With MACE-MPA-0 (machine-learned potential), we obtain for B2 CdSr an average volume per atom of 33.9 Å³/atom. In experiments on it, the volume is 32.07 Å³/atom (diffraction).
Calculations on Pb2W (space group P6_222) (at 1 GPa) with PET-OMAD-S (machine-learned potential) yield an average volume per atom of 21.5 Å³/atom.